Calculated properties

[LDA] Gd3RbTl2S6 [C2/m]: net magnetization = 1.75 μB/atom
[r2SCAN] rhombohedral VFeF6 [#148], under biaxial strain of +1% in the (0001) plane: net magnetization = 0.38 μB/atom
[r²SCAN+rVV10] Bi2CrInO6 [R3]: net magnetization = 0.30 μB/atom
[PBEsol] tetragonal NiZnAl [#131], lattice fixed to that of NiZnGa: net magnetization = 0.00 μB/atom
[r²SCAN+rVV10] orthorhombic ScZrCo2 [#65]: net magnetization = 0.30 μB/atom
[r2SCAN] Heusler FeCo2In [Fm-3m]: net magnetization = 1.38 μB/atom
[LDA] orthorhombic TaTi2MoP4 [#25]: net magnetization = 0.03 μB/atom
[HSE06] triclinic Ba2LaRuO6 [#2], under an applied pressure of 8 GPa (remark: not the ground state): net magnetization = 0.30 μB/atom
[r2SCAN] MnNi7 [Fm-3m], -1.5% biaxial strain in the (001) plane: net magnetization = 1.05 μB/atom
[PBEsol] orthorhombic CoPd5 [#65]: net magnetization = 0.61 μB/atom
[TM] tetragonal DyMn2Si2 [#139]: net magnetization = 1.71 μB/atom [lab value: saturation moment per atom = 1.31 μB (ThCr2Si2 type, powder, 4.2 K, at 20 kOe, Faraday method)]
[TM] trigonal InPbCrF6 [#143]: net magnetization = 0.33 μB/atom
[PBEsol+SOC] cubic Eu2FeH6 [#225], under biaxial strain of -0.5% in the (001) plane: net magnetization = 1.55 μB/atom
[PBEsol] Sr2Cr3As2O2 [I-4m2], -1% biaxial strain in the (001) plane: net magnetization = 0.37 μB/atom
[PBEsol+SOC] CdSm2Y [P4mm]: net magnetization = 3.34 μB/atom
[PBEsol+SOC] rhombohedral ZrTiFeAl3 [#160]: net magnetization = 0.26 μB/atom
[mBEEF] orthorhombic FeB [#63]: net magnetization = 0.91 μB/atom [lab value: FeB (FeB type, Pnma): saturation moment per atom = 0.56 μB (bulk magnetic measurements)]
[PBEsol] orthorhombic NbVRh4Sn2 [#65] (remark: not the ground state): net magnetization = 0.22 μB/atom
[PBEsol] monoclinic Ti2Fe3S4 [#8]: net magnetization = 0.63 μB/atom
[PBEsol] Co2FeAl [Fm-3m], -3% biaxial strain in the (001) plane, other dimensions held: net magnetization = 1.22 μB/atom [lab value: unstrained Co2FeAl (Heusler, Fm-3m): saturation moment per atom = 1.24 μB]
[r2SCAN] inverse Heusler Mn2RuSn [F-43m], -1.5% biaxial strain in the (111) plane, other dimensions held: net magnetization = 2.00 μB/atom
[HSE12s] tetragonal YTiCu2 [#123]: net magnetization = 0.35 μB/atom
[PBEsol] M'-GdTaO4, [010], [100] shear strain component = +1.5%: net magnetization = 1.17 μB/atom [lab value: unstrained GdTaO4 (C2/c): saturation moment per atom = 1.147 μB (powder, saturating magnetisation at 2 K and 9 T)]
[LAK] tetragonal CoCuAl2 [#123]: net magnetization = 0.29 μB/atom
[PBEsol] trigonal LaGd2Pb9 [#164]: net magnetization = 1.13 μB/atom
[r2SCAN] rhombohedral VGaF6 [#148], under biaxial strain of +2.25% in the (0001) plane: net magnetization = 0.25 μB/atom
[DD-r²SCANH] rhombohedral CrSbF6 [#148], [1-100], [0001] shear strain component = +3%: net magnetization = 0.38 μB/atom
[TASK] monoclinic CaFeOTe [#11], lattice fixed to that of CaFeOSe: net magnetization = 0.00 μB/atom
[rev-vdW-DF2] ZrMo3S6Te2 [P3m1]: net magnetization = 0.00 μB/atom
[mBEEF] tetragonal FeCo2Pt [#123]: net magnetization = 1.83 μB/atom
[PBEsol] tetragonal CuAgCoBr4 [#82], under uniaxial strain of +1.5% in the [110] direction: net magnetization = 0.43 μB/atom
[WC] cubic Pt7Ni [#225], under biaxial strain of +2% in the (001) plane (remark: doubtful): net magnetization = 0.25 μB/atom